Computed values

Compound & Symmetry & Case & Theory & Remark & Result & experimental value \\
\hline
trigonal TaVC & P3m1 & - & PBEsol & - & stiffness matrix element C13 130.8 GPa; stiffness matrix element C33 473.9 GPa; stiffness matrix element C44 97.36 GPa; ν_H 0.282; polycrystalline longitudinal elastic wave velocity v_l 6.145 km s⁻¹; S-wave velocity of the polycrystalline material 3.386 km s⁻¹ & - \\
alpha-MoO3 & - & - & rev-vdW-DF2 & - & average volume per atom 13 Å³ per atom & volume = 12.69 Å³/atom (diffraction) \\
tetragonal NaHF2 & I4/mcm & neutral sodium vacancy defect, 32-atom supercell, elemental reference states & RPBE & doubtful: it includes the strain energy of another functional's geometry & defect formation enthalpy ΔH_f 6.1 eV & - \\
eta-AuSn4 & Ccce & - & vdW-DF & - & DOS near E_F (about ±0.2 eV) 0.519 states/eV per atom & - \\
Cd2Mg5Zn3Te10 & Pm & - & PBEsol & - & average volume per atom 32 Å³ per atom & - \\
orthorhombic VTaO4(100) surface & Cmmm & 13.1-Å-thick slab & PBEsol & - & net spin moment 0.3 μB per atom & - \\
monoclinic ScB2N3(110) surface & C2/m & 7.6-Å-thick slab & LDA & - & ionisation energy 5.1 eV & - \\
monoclinic ordered Ti0.5Zr0.5O2 & Pc & - & PBE & - & density 5.023 g/cm³; average nearest-neighbor distance ⟨d_NN⟩ 1.921 angstrom; a-axis lattice constant 4.995 angstrom; length of lattice vector b 4.998 angstrom; lattice parameter c 5.412 angstrom; ∠(a, c) of the conventional cell 96.34 degrees & Ti0.5Zr0.5O2 (orthorhombic, Pbcn): density = 5.15 g/cm³ (theoretical density from unit cell) \\
orthorhombic ordered Sn0.5Si0.5O2 & Pnc2 & - & PBE+D3 & - & electron effective mass 0.27 m_0 & - \\
orthorhombic Cs4MnCoS4 & I222 & - & MACE-MPA-0 (machine-learned potential) & - & K_0 18 GPa & - \\
cubic ordered Mg2Sn0.5Si0.5O4 & F-43m & neutral antisite tin on the magnesium sublattice, 28-atom supercell, elemental reference states & r²SCAN & - & defect formation enthalpy ΔH_f 6.0 eV & - \\
B2 CoFe & Pm-3m & - & PBEsol & - & average volume per atom 11 Å³ per atom & volume = 11.66 Å³/atom (diffraction) \\